{"compound": "monoclinic C3GeO8", "space_group": "C2", "method": "HSE06@PBE", "calculated largest energy gap near the Fermi level [eV]": 6.310, "calculated HOMO-LUMO gap [eV]": 6.310}
{"compound": "L10 CuNi (110)", "space_group": "P4/mmm", "system": "8.7 Å thick film", "method": "GGA-PBEsol", "remark": "doubtful", "DOS within ~0.2 eV of E_F [states/eV per atom]": 1.480}
{"compound": "theta-Al2O3", "space_group": "C2/m", "method": "rigid-ion Morse (force field)", "V/N [Å³ per atom]": 8.9, "measured": "volume 9.37 Å³/atom (diffraction)"}
{"compound": "monoclinic Hf2S2SeTe", "space_group": "Pm", "system": "niobium at the hafnium position (next to 5 S and 1 Se), 1 of 8 replaced", "method": "PBE+D3(BJ)", "DOS within ~0.4 eV of E_F [states/eV per atom]": 0.457}
{"compound": "IrCoGeSi", "space_group": "P21", "system": "(100) surface, 9.2 Å film", "method": "optB88-vdW", "DOS within ~0.2 eV of E_F [states/eV per atom]": 0.779}
{"compound": "Na9SbP2", "space_group": "Immm", "method": "r²SCAN", "remark": "doubtful: it includes the strain energy of another functional's geometry", "Na3P–Na3Sb mixing energy (Fm-3m endmembers as reference) [meV/atom]": 10.58}
{"compound": "orthorhombic AgCu2Sn (100)", "space_group": "Pmn2_1", "system": "8.9 Å thick film", "method": "PET-OMAD-S (machine-learned potential)", "surface energy [J/m2]": 0.91}
{"compound": "C15 LaNi2", "space_group": "Fd-3m", "method": "GGA-PBE", "a-axis lattice constant [Å]": 7.372, "measured": "a = 7.34 Å (C15)"}
{"compound": "rhombohedral As2CoNiSi2", "space_group": "R3m", "system": "neutral silicon vacancy (next to 6 As, 3 Co and 1 Ni), 24-atom supercell", "method": "GGA-PBE", "DOS within ~0.4 eV of E_F [states/eV per atom]": 0.480}
{"compound": "B2 nickel monoaluminide (110)", "space_group": "Pm-3m", "system": "6.1 Å thick film", "method": "LDA", "work function [eV]": 4.85, "measured": "work function 4.81 eV (CsCl structure (B2), (110) face, photoemission low-energy cutoff)"}
{"compound": "monoclinic Lu4OS5", "space_group": "C2", "method": "MACE-MPA-0+D3(BJ) (machine-learned potential)", "arithmetic mean of the Voigt and Reuss shear moduli [GPa]": 29.70, "modulus of elasticity (Hill average) [GPa]": 80.11, "ω_max(Γ) of the simulation cell [cm-1]": 386.2, "Lu2S3–Lu2O3 mixing energy (R-3c endmembers as reference) [meV/atom]": 102.4, "ν (Hill average)": 0.348, "longitudinal wave velocity of the polycrystalline aggregate [km/s]": 4.298}
{"compound": "rhombohedral AlGaInO6Sc", "space_group": "R3", "method": "LDA", "C44 [GPa]": 92.57, "ω_max(Γ) of the simulation cell [cm-1]": 684.4, "ScGaAl2O6–ScGaIn2O6 mixing energy (R3 endmembers as reference) [meV/atom]": 27.77, "ν (Hill average)": 0.304, "longitudinal wave velocity of the polycrystalline aggregate [km/s]": 7.745, "polycrystalline shear wave velocity [km/s]": 4.108}
{"compound": "La-123 (LaBCO)", "method": "GGA-PBEsol", "remark": "doubtful", "DOS within ~0.4 eV of E_F [states/eV per atom]": 0.338}
{"compound": "rhombohedral Al4CuPt3", "space_group": "R3", "method": "PET-OMAD-S (machine-learned potential)", "C44 [GPa]": 58.73, "ν (Hill average)": 0.337}
{"compound": "C38-type manganese aluminum germanide (001)", "system": "11.7 Å thick film", "method": "GGA-PBEsol", "work function [eV]": 4.62}
{"compound": "trigonal B6NP5", "space_group": "P31m", "method": "GGA-PBEsol", "remark": "doubtful", "static dielectric constant": 9.5}
{"compound": "orthorhombic Ni2O8SiTiZn2", "space_group": "Imm2", "method": "r2SCAN+rVV10", "orientationally averaged effective hole mass (harmonic average) [m0]": 1.477, "maximum atom-resolved spin moment [Bohr magnetons]": 1.633, "Ni4TiSiO8–Zn4TiSiO8 mixing energy (F-43m endmembers as reference) [meV/atom]": 0.619}
{"compound": "InGaPAs", "space_group": "P3m1", "system": "(11-20) surface, 4.1 Å film", "method": "GGA-PBEsol", "EA [eV]": 3.83}
{"compound": "Bi2PbTe4", "system": "2D slab", "method": "GGA-PBEsol", "effective mass of electrons [m0]": 0.09}
{"compound": "trigonal STeZn2", "space_group": "P3m1", "system": "bismuth at the tellurium position (site 2 of 2), 1 of 8 replaced", "method": "LDA", "remark": "doubtful: the moment doesn't fit the electron count, so bands are partly filled on this k-mesh", "net μ_spin per cell [Bohr magnetons]": 0.566, "maximum atom-resolved spin moment [Bohr magnetons]": 0.246}
{"compound": "zincblende indium monoarsenide", "method": "GGA-PBE", "remark": "doubtful", "longitudinal wave velocity of the polycrystalline aggregate [km/s]": 3.719, "polycrystalline shear wave velocity [km/s]": 1.878, "elastic Debye temperature θ_D [K]": 202.6, "measured": "longitudinal speed of sound 4.2 km/s, transverse speed of sound 2.35 km/s, Debye temperature 262 K"}
{"compound": "monoclinic Mg3O4Zn", "space_group": "Pm", "system": "neutral oxygen vacancy (site 3 of 4), 32-atom supercell", "method": "GGA-PBEsol", "mean outward displacement of first-shell atoms from the defect site [Å]": 0.009, "maximum host-atom displacement Δr_max [Å]": 0.027}
{"compound": "TiHf2NbC4", "space_group": "C2/m", "method": "GGA-PBE", "DOS within ~0.2 eV of E_F [states/eV per atom]": 0.230}
{"compound": "TaW3", "space_group": "Fm-3m", "method": "EAM (force field)", "V/N [Å³ per atom]": 16.3}
{"compound": "orthorhombic CeFeNiSi", "space_group": "Cmcm", "method": "PET-OMat-S (machine-learned potential)", "V/N [Å³ per atom]": 16.2}
{"compound": "tetragonal CNTiV (110)", "space_group": "P4/mmm", "system": "6.2 Å thick film", "method": "r²SCAN", "DOS within ~0.2 eV of E_F [states/eV per atom]": 0.638}
{"compound": "cubic C2InMgMn6", "space_group": "Fm-3m", "method": "r²SCAN", "DOS within ~0.4 eV of E_F [states/eV per atom]": 0.441, "degree of spin polarisation around E_F [%]": -27.20, "maximum atom-resolved spin moment [Bohr magnetons]": 3.477}
{"compound": "La3Mg", "space_group": "Pm-3m", "system": "(111) surface, 11.6 Å film", "method": "GGA-PBEsol", "DOS within ~0.2 eV of E_F [states/eV per atom]": 1.440}
{"compound": "polar orthorhombic hafnium(IV) oxide (100)", "space_group": "Pca2_1", "system": "10.5 Å thick film", "method": "r²SCAN", "IP [eV]": 7.38}
{"compound": "tetragonal N2ScTi", "space_group": "P4/mmm", "method": "GGA-PBE", "DOS within ~0.4 eV of E_F [states/eV per atom]": 0.283}
{"compound": "hexagonal AsBr2KSn2 (11-20)", "space_group": "P-6m2", "system": "6.3 Å thick film", "method": "MACE-MPA-0 (machine-learned potential)", "surface energy [J/m2]": 0.25}
{"compound": "tetragonal CNNbTi", "space_group": "P4/mmm", "method": "PET-MAD-S 1.6 (machine-learned potential)", "C44 [GPa]": 126.3}